Simulation summary

Formula	Symmetry	System	Functional	Result	observed
Zn$_{3}$PBi	Pmm2	-	MACE-MPA-0 (machine-learned potential)	lowest q = 0 optical phonon frequency ν$_{opt}$ (minus sign if imaginary) 20.00 cm^-1	-
AgPd$_{6}$AuSn$_{4}$	C2/m	-	PET-OMAD-S (machine-learned potential)	bulk modulus K 137 GPa	-
ordered In$_{0.5}$Ga$_{1.5}$O$_{3}$	R3	(0001) biaxial strain, ε = +1.5%	LDA	m$_{e}$* 0.21 m_e	-
Tl5AlBi6	I4/mmm	-	PET-OMAD-S (machine-learned potential)	lowest q = 0 optical phonon frequency ν$_{opt}$ (minus sign if imaginary) 21.96 cm^-1	-
LaFe3Sn2	P6/mmm	-	PBE	V/N 19.5 Å³ per atom	-
β-GaSe	P63/mmc	+1.6% biaxial strain in the (0001) plane	PET-MAD-S 1.6+D3(BJ) (machine-learned potential)	E$_{strained}$ − E$_{unstrained}$ 4.531 meV/atom; average in-plane stress (σ$_{xx}$ + σ$_{yy}$)/2 (tensile > 0) 1.796 GPa	-
Al$_{3}$SbAs$_{2}$	P3m1	-	PBE	E$_{form}$ -0.35 eV/atom	-
Pb$_{3}$ZnTe$_{4}$	R-3m	-	GFN1-xTB (tight binding)	second-order elastic constant C$_{44}$ 33.95 GPa	-
Ni2ZnGa	Pmm2	+0.75% uniaxial strain along [001]	PBE	V/N 12.3 Å³ per atom	-
rhodium silicide	P2$_{1}$/c	(001) biaxial strain, ε = -0.75%	PBE	V/N 13.4 Å³ per atom	unstrained RhSi (P21/c): volume = 13.04 Å³/atom (diffraction)
GaBN$_{2}$	P3m1	-	PBEsol	transverse acoustic velocity v$_{T}$ in polycrystalline form 5.114 km/s; θ$_{D}$ from elastic constants 827.9 K	-
sodium tetrathiostannate	P-42$_{1}$c	uniaxially strained by +1% along [110]	r2SCAN	harmonic mean of the directional hole effective masses 1.122 m_e	-